Computed values

crystal	space group	system	observed	functional	remark	result
Cu4CdSi2S7	C2, monoclinic	-	-	GW (G₀W₀@r2SCAN)	-	theoretical minimum direct energy gap 1.930 eV
Sn2SSe3	P-1, triclinic	-	-	HSE06+D3(BJ)	-	theoretical minimum direct energy gap 1.224 eV
Ga2Al5P4As3	R3m, rhombohedral	-	-	r²SCAN	-	theoretical minimum direct energy gap 2.087 eV
C4Cl3CoO4Pb	R3, rhombohedral	on the lattice of C4Cl3CoO4Sn	-	M11	-	theoretical minimum direct energy gap 8.517 eV
COSe	R3m, rhombohedral	+4.5% biaxial strain in the (10-10) plane	-	HSE06+D3	-	theoretical minimum direct energy gap 5.587 eV; strain-induced change in total energy 2.468 meV per atom; average of the two in-plane principal stresses (tension taken as positive) 0.375 GPa
ZrSe3	P2_1/m, monoclinic	+1.6% uniaxial strain along [001]	-	HSE12s	-	theoretical minimum direct energy gap 1.334 eV
Ge2O3H2	R-3	-	-	HSE06+D3	-	theoretical minimum direct energy gap 6.715 eV; median energy of optical transitions 12.11 eV
LuI3	P63/m	+1.8% shear strain between [0001] and [11-20]	unstrained LuI3 (R-3): band gap 4.2 eV	HSE06+D3	-	theoretical minimum direct energy gap 3.353 eV; hole effective mass mh* harmonically averaged over directions 0.467 m_e; strain-induced change in total energy 0.187 meV per atom; stress in shear 0.068 GPa
chalcopyrite AgAlTe2	-	+3% biaxial strain in the (100) plane, other dimensions held	unstrained AgAlTe2 (I-42d): band gap 2.3 eV	PBEsol	-	theoretical minimum direct energy gap 0.873 eV
CoBiO3	Pm-3m	-	-	SCAN	-	theoretical minimum direct energy gap 1.127 eV
YGaN2	R-3m, rhombohedral	-	-	GW (G₀W₀@HSE06)	-	theoretical minimum direct energy gap 3.082 eV
CuMn2InTe4	I-42m	-	-	HSE06	-	theoretical minimum direct energy gap 1.871 eV; hole effective mass mh* harmonically averaged over directions 0.404 m_e; maximum site-projected spin moment 4.596 μ_B
Na2Al2As3	P21/c	-2.4% biaxial strain in the (010) plane	-	LDA	-	theoretical minimum direct energy gap 1.171 eV
C4H4O2	P2_1, monoclinic	-	-	DD-r2SCANH	-	theoretical minimum direct energy gap 7.279 eV
C8H6N2O2Se4	P-1, triclinic	+1.6% biaxial strain in the (100) plane	-	HSE06+D3(BJ)	-	theoretical minimum direct energy gap 1.389 eV; hole effective mass mh* harmonically averaged over directions 0.537 m_e
SrO2	Pnma, orthorhombic	+0.5% biaxial strain in the (010) plane	-	PBEsol	-	theoretical minimum direct energy gap 2.893 eV
O1-NiO2	P-3m1, trigonal	+3% uniaxial strain along [0001]	-	PBEsol	-	theoretical minimum direct energy gap 1.261 eV
GaAl2Sb3	P6_3mc, hexagonal	-	-	PBEsol	-	theoretical minimum direct energy gap 0.454 eV
Al8N4AsP3	Cm, monoclinic	+0.75% uniaxial strain along [010]	-	HSE06	-	theoretical minimum direct energy gap 0.781 eV; strain-induced change in total energy 0.504 meV per atom; uniaxial stress σ (positive in tension) 1.516 GPa
La3Y2LuO9	P3m1, trigonal	-1.5% biaxial strain in the (10-10) plane	-	HSE12s	-	theoretical minimum direct energy gap 5.193 eV
C26H17F2NO4	P-1, triclinic	-	-	HSE06+D3(BJ)	-	theoretical minimum direct energy gap 3.822 eV
GePSe	C2/m, monoclinic	-	-	rev-vdW-DF2	doubtful: the gap is so narrow that the bands may be crossed or inverted	theoretical minimum direct energy gap 0.302 eV
Cu2Ga4S6IBr	P1, triclinic	at 1.5 GPa	-	LDA	-	theoretical minimum direct energy gap 1.110 eV
La2O2Te	I4/mmm, tetragonal	-	-	HISS	-	theoretical minimum direct energy gap 3.409 eV